First-principles data

## Ba2YNbO6 (Fm-3m), (110) surface, 5.9 Å film
r²SCAN results
calculated smallest direct gap: 2.786 eV
lab value: bulk Ba2YNbO6 (Fm-3m): band gap 3.8 eV (powder, diffuse reflectance)

## CuGa2AsSe2(110) slab (#36), 11.9 Å thick
LDA+U results
calculated smallest direct gap: 0.632 eV

## Pb3Sn3S2Se4 (P-3m1)
r²SCAN results
remark: doubtful: the gap is so narrow that the bands may be crossed or inverted
calculated smallest direct gap: 0.058 eV

## PtBiS(001) slab (#198), 6.3 Å thick
PBEsol results
calculated smallest direct gap: 0.384 eV

## Al3P2Sb (#44)
r²SCAN results
calculated smallest direct gap: 1.020 eV

## Bi2S2Te (#166)
HISS+SOC results
calculated smallest direct gap: 0.643 eV

## K2MgGeS4 (#5)
PBEsol results
calculated smallest direct gap: 2.912 eV

## LiCaAs, (001) film, about 8 Å thick, with Ba for the outermost Ca
HISS results
calculated smallest direct gap: 0.868 eV

## LiMgBN2 (I-4m2), (100) surface, 15.1 Å film
HSE06 results
calculated smallest direct gap: 3.673 eV

## ZrMoN2 (#157)
HSE06 results
calculated smallest direct gap: 0.688 eV
hole mass (harmonic mean over directions): 0.395 m_e

## indium oxide (In2O3) (#148), (11-20)-oriented surface, 8.3 Å thick
r²SCAN results
calculated smallest direct gap: 1.512 eV
lab value: bulk In2O3 (Ia-3): band gap 2.93 eV (single crystal, photoelectron spectroscopy)

## HgGa4P4Se(11-20) slab (#160), 3.9 Å thick
HISS+SOC results
calculated smallest direct gap: 2.616 eV

## ordered Hg0.6Zn0.4Te (#44)
r2SCAN+D3(BJ) results
calculated smallest direct gap: 0.306 eV

## LaSO(110) slab (#64), 5.4 Å thick
HSE06@PBE results
calculated smallest direct gap: 3.270 eV

## Ba2ThAg2Se5(010) slab (#12), 8.7 Å thick
HSE06 results
calculated smallest direct gap: 2.277 eV

## N2SI2 (P21/c), sheet, 2 layers
r2SCAN+D3(BJ) results
calculated smallest direct gap: 1.888 eV

## K2MgH3F(010) slab (#71), 10.1 Å thick
HSE06 results
calculated smallest direct gap: 3.300 eV

## Sn2PtSe6 (#162), freestanding sheet, number of layers: 2
HSE06 results
calculated smallest direct gap: 1.946 eV

## barium metaniobate (BaNb2O6) (#55), (100)-oriented surface, 12.1 Å thick
HSEsol results
calculated smallest direct gap: 4.483 eV
lab value: bulk BaNb2O6 (C2221): band gap 3.77 eV (powder, diffuse reflectance)

## Ca4GeS5 (#79)
HSE06 results
calculated smallest direct gap: 3.341 eV

## cobalt phosphoselenide (CoPSe) (#14), (100)-oriented surface, 16.6 Å thick
r2SCAN+rVV10 results
calculated smallest direct gap: 0.806 eV

## Mg2PbS3(11-20) slab (#164), 3.8 Å thick
HSE06 results
calculated smallest direct gap: 3.546 eV

## BNbO4(110) slab (#216), 5.4 Å thick
HSE06 results
calculated smallest direct gap: 1.516 eV

## ordered Cd0.8Hg0.2S0.8Se0.2 (#8)
HSE06 results
calculated smallest direct gap: 1.459 eV

## LiAuH2 (R-3m), (11-20) surface, 4.7 Å film
HSE12 results
calculated smallest direct gap: 3.151 eV

## ordered Ga0.2Al0.8N(001) slab (#71), 21.7 Å thick
r²SCAN results
calculated smallest direct gap: 1.607 eV

## BaSrBiAt(11-20) slab (#160), 7.5 Å thick
HSE06 results
calculated smallest direct gap: 0.856 eV

## Li5NBr2(010) slab (#71), 6.0 Å thick
r²SCAN results
calculated smallest direct gap: 2.556 eV

## Ba2SrIn2As4 (#12)
HSE06 results
calculated smallest direct gap: 0.621 eV
hole mass (harmonic mean over directions): 0.503 m_e

## Ca6S5 (#12)
GLLB-SC results
calculated smallest direct gap: 1.847 eV

## K2Cd3SnP4(010) slab (#8), 8.6 Å thick
r²SCAN results
calculated smallest direct gap: 0.776 eV

## ordered PbS0.8Te0.2(100) slab (#71), 8.5 Å thick
vdW-DF3-opt1 results
calculated smallest direct gap: 0.690 eV